With r²SCAN, we obtain for CrPt4Zn (P4/mmm) (remark: not the ground state) a net magnetic moment μ of 0.4 Bohr magnetons per atom.
Calculations on Cd2Hg2Te3S (P1) with PBEsol (remark: doubtful: it relaxed to a cell whose proportions differ from the given one's by over 8%) yield an E_form of -0.3 eV/atom.
With r²SCAN, we obtain for Ba2YZrO6 (C2/m) (+2.25% biaxial strain in the (010) plane) a mean density of states in a window of roughly ±0.2 eV centred on EF of 0.972 states/eV per atom, an E_strained − E_unstrained of 10.52 meV atom⁻¹ and a mean biaxial stress (tension positive) of 4.799 GPa.
Calculations on C6H11AuCl2S3 (P212121) with HSE06+D3 yield an average electron effective mass of 2.19 m0.
With r2SCAN+rVV10, we obtain for CrHfCN (I-4m2) a net magnetic moment μ of 0.7 Bohr magnetons per atom.
With r2SCAN+D3(BJ), we obtain for Sb2Si3S9 (P6_3/m) a mean atomic volume of 26 Å^3/atom.
With WC, we obtain for Cd2HgZnTe4 (Cm) (+3% shear strain between [001] and [010]) an average electron effective mass of 0.04 m0.
Calculations on Rb2CoF4 (I4/mmm) (+1% uniaxial strain along [110]) with r²SCAN yield a mean atomic volume of 17 Å^3/atom.
With vdW-DF2, we obtain for AgI3 (R-3m) (at 4.5 GPa) a mean atomic volume of 37 Å^3/atom.
With HSE06, we obtain for Zr5Se6Te4 (P-3m1) (+1% biaxial strain in the (0001) plane, other dimensions held) a mean density of states in a window of roughly ±0.4 eV centred on EF of 0.169 states/eV per atom.
With PBEsol, we obtain for PbGe2Si3N8 (Pm) a calculated energy band gap of 1.4 eV.
Calculations on CS2 (carbon disulphide) (Cmce) with LDA (remark: doubtful: it relaxed to a cell whose proportions differ from the given one's by over 8%) yield an orientationally averaged effective hole mass (harmonic average) of 0.884 m0.
Calculations on SrRuAs (P4/nmm) with optB88-vdW yield an E_form of -0.6 eV/atom.
With PBEsol, we obtain for Zr3Pt3Al2Ga (Amm2) a mean density of states in a window of roughly ±0.2 eV centred on EF of 0.332 states/eV per atom.
With PBEsol+DMFT, we obtain for CuCr5Se8 (F-43m) (-1.2% biaxial strain in the (001) plane) a long-time d-shell moment in the paramagnet (maximum over sites) of 3.901 μB and a largest instantaneous d-electron local moment of 4.057 μB.
With rev-vdW-DF2, we obtain for Ge2SeTe (Pm) a ΔE relative to the R3m ordered structure (40% unlike pairs) of 2.633 meV atom⁻¹.
With v2-sregTM, we obtain for CrFe3Te4 (P-43m) a net magnetic moment μ of 1.0 Bohr magnetons per atom.
Calculations on NiPt2Al4 (C2/m) with PBEsol yield a density ρ of 9.002 g/cc, an avg. NN distance rNN of 2.479 Å, a unit-cell parameter a of 12.97 Å, a lattice parameter b of 2.858 Å, a lattice parameter c of 6.292 Å and a conventional-cell β of 118.3 degrees.
Calculations on LiBiOSe (P4/nmm) with SevenNet-l3i5 (machine-learned potential) (remark: without LO-TO splitting) yield a highest-frequency Γ mode without LO–TO splitting of 483 1/cm.
With r2SCAN+SOC, we obtain for ScCN2F (Cmcm) an orientationally averaged effective hole mass (harmonic average) of 0.780 m0.
Calculations on CI3F3Si (C2/m) (at 3 GPa) with HSE06+D3 (remark: doubtful) yield an average electron effective mass of 0.88 m0.
Calculations on Y5SbBi4 (I4/m) with r²SCAN yield a unit-cell parameter a of 9.959 Å, a lattice parameter c of 6.297 Å, a density ρ of 7.456 g/cc and an avg. NN distance rNN of 3.133 Å.
Calculations on C8H10N2O6 (P1) (+2.4% uniaxial strain along [100], other dimensions held) with rVV10 yield an E_strained − E_unstrained of 0.678 meV atom⁻¹ and a longitudinal stress in uniaxial tension (+) or compression (−) of 1.007 GPa.
With HSE06, we obtain for Mg2ZrCu (P4/mmm) (remark: doubtful: it includes the strain energy of another functional's geometry) an E_form of 0.0 eV/atom.
Calculations on Mg2SiTe4 (I-42m) with SevenNet-l3i5+D3(BJ) (machine-learned potential) yield a bulk modulus B of 27 GPa.
Calculations on Pb5GeSn4 (R3m) with PBEsol yield a mean density of states in a window of roughly ±0.2 eV centred on EF of 0.216 states/eV per atom.
Calculations on CsMg4SbAs2 (P4/mmm) (-1% biaxial strain in the (100) plane) with HSE06 yield a calculated smallest direct gap of 1.565 eV, an orientationally averaged effective hole mass (harmonic average) of 1.238 m0, an E_strained − E_unstrained of 1.155 meV atom⁻¹ and a mean biaxial stress (tension positive) of -0.643 GPa.
With r²SCAN, we obtain for Ti2Co4CuRh (P4/mmm) (remark: doubtful) a calculated energy band gap of 0.0 eV.
With r²SCAN, we obtain for HfCuIr2Co2Al2 (P-4m2) (+3% biaxial strain in the (001) plane) an out-of-plane strain ε⊥ for the (001) orientation of -2.851 %.
Calculations on Li3VTe4 (P-43m) with LDA (remark: doubtful: it includes the strain energy of another functional's geometry) yield an E_form of -0.5 eV/atom.
With r2SCAN+D3(BJ), we obtain for C4H5N3O2 (P1) (at 4 GPa) a unit-cell parameter a of 3.476 Å, a lattice parameter b of 5.398 Å, a density ρ of 1.904 g/cc, an avg. NN distance rNN of 1.168 Å, a longest N bond length in the first coordination shell of 1.449 Å and a ΔV/V of -14.71 %. In experiments on C4H5N3O2 (P1), a = 3.898, b = 5.723, c = 6.267 Å (single crystal, 104.8 K, single-crystal X-ray diffraction, on the paper's own axes).
With HSE06, we obtain for Hf2CoIn (P4/mmm) (spins ferromagnetic) a calculated energy band gap of 0.0 eV.